Computed values

According to PBE0, rhombohedral ZnHgSeTe (No. 160) has a calculated band gap of 0.77 eV.
In the lab, ZrO2 (P21/c) shows a band gap of 5.5 eV. According to HSE06@PBE, orthorhombic-I ZrO2 (Pbca) has a calculated band gap of 5.58 eV.
As measured, SiC (P63mc) has a band gap of 3.2 eV (2H). According to r2SCAN, 2H-SiC (P63mc) has a calculated band gap of 2.69 eV.
As measured, unstrained CdCl2 (R-3m) has a band gap of 6.4 eV (single crystal, near-normal-incidence reflectance). According to HSE06, CdCl2 (R-3m) (-1.5% biaxial strain in the (0001) plane) has a calculated band gap of 4.67 eV.
According to rev-vdW-DF2, orthorhombic SiCN$_{2}$H$_{5}$BrCl$_{2}$ (No. 25) has a calculated band gap of 1.27 eV.
According to PBEsol, monoclinic Ge$_{3}$Sn (No. 10) has a calculated band gap of 0.00 eV.
As measured, unstrained TiO2 (anatase, I41/amd) has a band gap of 3.2 eV. At the rSCAN level, TiO2 (Pa-3) (on the lattice of SnO2) shows a calculated band gap of 1.56 eV.
At the PBEsol level, a freestanding sheet of CaH$_{2}$O$_{2}$ (+3% in-plane biaxial strain) shows a calculated band gap of 4.29 eV.